Formula  Space group  Case  Method  Remark  Result  measured
SnGeTe2  P4/mmm  -  LDA  -  volume 28.1 Å^3/atom  -
K3CeSb2S8  P21/c  -  HSEsol  -  net magnetization 0.07 Bohr magnetons per atom  -
Ni5O8  F-43m  -  PBEsol  -  formation energy per atom -0.81 eV per atom  -
Ca2CoAu3  C2/m  -  PET-OMat-S (machine-learned potential)  -  Voigt–Reuss–Hill shear modulus 19.85 GPa; E$_{VRH}$ 54.61 GPa; highest phonon frequency at q = 0 for the cell used in the calculation 211.3 cm-1; VRH Poisson's ratio 0.375; aggregate compressional wave velocity V$_{P}$ 3.145 km/s; transverse acoustic velocity v$_{T}$ in polycrystalline form 1.405 km/s  -
delafossite AgInO2  R-3m  -  PBEsol  -  volume 14.7 Å^3/atom  volume 14.63 Å³/atom (diffraction)
SrCaS$_{2}$O$_{8}$  R-3, No. 148  uniaxial [0001] strain of -1.6%  PET-OMat-S+D3(BJ) (machine-learned potential)  -  volume 12.9 Å^3/atom  -
Ca$_{2}$LaPt$_{2}$PdGa$_{3}$  Amm2, No. 38  at 9 GPa  r²SCAN  -  density of electronic states g(E) within roughly 0.2 eV on either side of the Fermi level 0.505 states/eV per atom  -
Cu2CeSi2  No. 139  -  r²SCAN  -  volume 16.1 Å^3/atom  volume 16.59 Å³/atom (198 K, diffraction)
In$_{6}$Ga$_{2}$N  Fm-3m, No. 225  using the Sc$_{6}$Ga$_{2}$N cell parameters  MACE-MPA-0 (machine-learned potential)  -  Voigt–Reuss–Hill shear modulus 5.11 GPa; E$_{VRH}$ 15.11 GPa; elastic modulus C$_{11}$ 115.7 GPa; elastic modulus C$_{12}$ 115.3 GPa; elastic modulus C$_{44}$ 16.09 GPa; VRH Poisson's ratio 0.478  -
D022 VPt3  I4/mmm  -3% uniaxial strain along [001]  WC  -  net magnetization 0.10 Bohr magnetons per atom  unstrained VPt3 (I4/mmm): saturation moment per atom 0.025 μB (4.2 K, high-field magnetization to 150 kOe)
LaGeTeO6  P312  -  SOGGA11  -  formation energy per atom -1.58 eV per atom  -
IrPt$_{2}$Cu$_{3}$  Pmmm, No. 47  -  HSE12s  -  calculated bandgap energy 0.00 eV  -
In$_{2}$Se$_{5}$  Cc, No. 9  -  MACE-MPA-0+D3(BJ) (machine-learned potential)  without LO-TO splitting  top zone-centre optical mode 234 cm-1  -
HfRhP  Pnma, No. 62  -  optB86b-vdW  -  calculated bandgap energy 0.00 eV  -
PbMgS2  P3m1  at 4 GPa  AM05  -  calculated direct band gap 1.364 eV  -
C$_{12}$H$_{16}$Cl$_{4}$N$_{2}$O$_{6}$Pt  P-1, No. 2  at 8 GPa  optB88-vdW  -  electron effective mass m* 1.27 m_e  -